A-type La<sub>2</sub>O<sub>3</sub> (+1% strain applied along the [11-20] axis) was studied in PBEsol, where its lowest optical phonon at the zone centre (negative if imaginary) equals 103.7 cm⁻¹, its mean electronic relative permittivity equals 4.875 and its long-wavelength refractive index (mean over directions) equals 2.208. Experimentally, unstrained La2O3 (P-3m1) has an electronic permittivity of 4 (from refractive index squared) and a refractive index of 1.89 (at 2000 nm).

Within PET-OMat-S (machine-learned potential), Cd2HgS2Te (I-4m2) is found to have a lowest optical phonon at the zone centre (negative if imaginary) of 33.63 cm⁻¹.

Within rev-vdW-DF2, In<sub>2</sub>PAs (P-4m2, tetragonal) is found to have a lowest optical phonon at the zone centre (negative if imaginary) of 54.79 cm⁻¹.

Within Stillinger-Weber (force field), Cd<sub>4</sub>SSe<sub>2</sub>Te (P-4m2, tetragonal) is found to have a lowest optical phonon at the zone centre (negative if imaginary) of 61.85 cm⁻¹.

La<sub>2</sub>CuSn<sub>6</sub> (Amm2, orthorhombic) was studied in PET-OMAD-S (machine-learned potential), where its lowest optical phonon at the zone centre (negative if imaginary) equals 36.46 cm⁻¹.

Within PBEsol, CaMnWO6 (P312) is found to have a lowest optical phonon at the zone centre (negative if imaginary) of 81.81 cm⁻¹.

Cd<sub>3</sub>PbTe<sub>4</sub> (Pm-3m, cubic) was studied in PBEsol, where its lowest optical phonon at the zone centre (negative if imaginary) equals 23.26 cm⁻¹.

Within PBEsol, Mg<sub>2</sub>Mn<sub>2</sub>S<sub>3</sub>Te (R3m, rhombohedral) is found to have a lowest optical phonon at the zone centre (negative if imaginary) of 30.79 cm⁻¹.

Within MACE-MPA-0 (machine-learned potential), BaMnSb<sub>2</sub>O<sub>8</sub> (C2/m, monoclinic) is found to have a lowest optical phonon at the zone centre (negative if imaginary) of 27.78 cm⁻¹.

Within PBEsol, HfTa (Pm-3m, cubic) ((001) biaxial strain, ε = -2.25%) is found to have a lowest optical phonon at the zone centre (negative if imaginary) of 140.7 cm⁻¹.

FeCo<sub>2</sub>Ni (I4/mmm, tetragonal) was studied in PET-OMat-S (machine-learned potential), where its lowest optical phonon at the zone centre (negative if imaginary) equals 191.6 cm⁻¹.

V<sub>2</sub>B (I4/mcm, tetragonal) was studied in PET-OMAD-S (machine-learned potential), where its lowest optical phonon at the zone centre (negative if imaginary) equals -265.2 cm⁻¹.

Cu<sub>5</sub>Hg (Cmmm, orthorhombic) was studied in HSE06, where its lowest optical phonon at the zone centre (negative if imaginary) equals 80.22 cm⁻¹.

Mg<sub>3</sub>Cd<sub>2</sub>ZnTe<sub>6</sub> (P3m1, trigonal) was studied in PBEsol, where its lowest optical phonon at the zone centre (negative if imaginary) equals 18.30 cm⁻¹.

PdO<sub>2</sub>F (C222<sub>1</sub>, orthorhombic) was studied in HSE06, where its lowest optical phonon at the zone centre (negative if imaginary) equals 93.27 cm⁻¹.

vacancy-ordered double perovskite Cs2PtCl6 (Fm-3m) (+0.8% strain applied along the [110] axis) was studied in PBEsol, where its lowest optical phonon at the zone centre (negative if imaginary) equals 47.61 cm⁻¹, its mean electronic relative permittivity equals 3.232 and its long-wavelength refractive index (mean over directions) equals 1.798. As measured, Cs2PtCl6 (Fm-3m) has a refractive index of 1.757 (on a powder).

CoGe4 (P3121) was studied in PBEsol, where its lowest optical phonon at the zone centre (negative if imaginary) equals 84.29 cm⁻¹.

Within PET-OMAD-S (machine-learned potential), ZrZn<sub>2</sub>Sb (I-4m2, tetragonal) is found to have a lowest optical phonon at the zone centre (negative if imaginary) of 71.10 cm⁻¹.

Within r2SCAN, Cu<sub>2</sub>In<sub>3</sub>Bi (Fmm2, orthorhombic) is found to have a lowest optical phonon at the zone centre (negative if imaginary) of 59.45 cm⁻¹.

ZrTiO<sub>4</sub> (P-42<sub>1</sub>m, tetragonal) (uniaxially strained by +2% along [001], zero transverse strain) was studied in PBEsol, where its lowest optical phonon at the zone centre (negative if imaginary) equals -51.87 cm⁻¹, its mean electronic relative permittivity equals 6.446, its long-wavelength refractive index (mean over directions) equals 2.539 and its birefringence (extraordinary less ordinary index) equals 0.148. As measured, ZrTiO4 (Pbcn) has a refractive index of 2.2 (film, at 500 nm).

Within PET-MAD-S 1.6 (machine-learned potential), Ga2AlAs2P (Imm2) is found to have a lowest optical phonon at the zone centre (negative if imaginary) of 83.00 cm⁻¹.

Within MACE-MPA-0 (machine-learned potential), Li<sub>2</sub>RhGa (F-43m, cubic) ((001) biaxial strain, ε = -1.2%) is found to have a lowest optical phonon at the zone centre (negative if imaginary) of 169.2 cm⁻¹.

Within PET-OMat-S (machine-learned potential), Nb<sub>2</sub>WCo<sub>4</sub>Ni (Pmmm, orthorhombic) is found to have a lowest optical phonon at the zone centre (negative if imaginary) of 90.91 cm⁻¹.

Within SevenNet-l3i5 (machine-learned potential), Ta<sub>2</sub>V<sub>3</sub>N<sub>5</sub> (P-6m2, hexagonal) is found to have a lowest optical phonon at the zone centre (negative if imaginary) of 29.11 cm⁻¹.